Calculated properties

With DFT (PBEsol), we obtain for Ca₆AuMg in C2/m a heat of formation of -0.16 eV/atom.

Calculations on wurtzite BP in P63mc with r2SCAN meta-GGA (remark: doubtful: it includes the strain energy of another functional's geometry) yield a heat of formation of -0.48 eV/atom. In the lab, BP (phase not stated) shows a formation enthalpy of -27.6 kcal/mol (298 K, crystalline, fluorine bomb calorimetry).

Calculations on orthorhombic BaGeO₃ with MACE-MPA-0 (machine-learned potential) yield a heat of formation of -2.44 eV/atom.

With rVV10, we obtain for SnGeS₃ in P2₁/c a heat of formation of -0.52 eV/atom.

Calculations on Ta₃Si₅Ge in C2 with DFT (PBEsol) yield a heat of formation of -0.52 eV/atom.

With DFT-LDA, we obtain for rhombohedral LaCoO₃ a heat of formation of -2.67 eV/atom. As measured, it has a formation enthalpy of -1232 kJ/mol (powder, 298.15 K, acid solution calorimetry).

With DFT (PBEsol), we obtain for NiCuSe₂S₂ in P2/m a heat of formation of -0.21 eV/atom.

Calculations on C14 Be2V in P63/mmc with DFT (PBEsol) yield a heat of formation of -0.21 eV/atom.

Calculations on InAgTe₂ in P-42₁m with DFT (PBE) yield a heat of formation of -0.14 eV/atom. In the lab, InAgTe2 (I-42d) shows a formation enthalpy of -123 kJ/mol.

Calculations on K₄TaNb₃S₁₂ in R3m with MS2 yield a heat of formation of -1.00 eV/atom.

With r2SCAN+rVV10, we obtain for a 2D sheet of GeSb₂Te₄ in R3m (1 monolayer) a heat of formation of -0.05 eV/atom.

With DFT (PBE), we obtain for ZnSiSb2 in P3m1 a heat of formation of 0.11 eV/atom.

Calculations on a sheet of In3Ga3SeS2Te3 with PET-OMAD-S (machine-learned potential) yield a heat of formation of -0.33 eV/atom.

With vdW-DF-cx, we obtain for ZrTa₂C₃ in P-3m1 (remark: doubtful: it includes the strain energy of another functional's geometry) a heat of formation of -0.88 eV/atom.

Calculations on Ta₈B₃C in P422 with r2SCAN meta-GGA yield a heat of formation of -0.49 eV/atom.

With DFT (PBEsol), we obtain for TiVO₄ in Pc a heat of formation of -2.75 eV/atom.